GLLB-SC predicts that Mg2TlAlCl8 (Cmmm) (at 2 GPa) has a calculated E_g^dir of 4.701 eV.
In the lab, InLiO2 (I41/amd) shows an optical gap of 4.0 eV (from a Tauc plot, at an unstated temperature, by diffuse reflectance, on a powder). HSE06@PBE predicts that tetragonal InLiO2 (-2.4% equibiaxial strain in (001)) has a calculated energy gap of 3.25 eV.